HfTe3 (P21/m): calculated and measured properties

Bulk modulus: calculated: r²SCAN+rVV10 35 GPa; r²SCAN+D3(BJ) 37.14 GPa; LDA 44 GPa; rVV10 36.88 GPa; r²SCAN+D4 31 GPa | measured: 45.3 GPa (295 K, high-pressure synchrotron powder diffraction)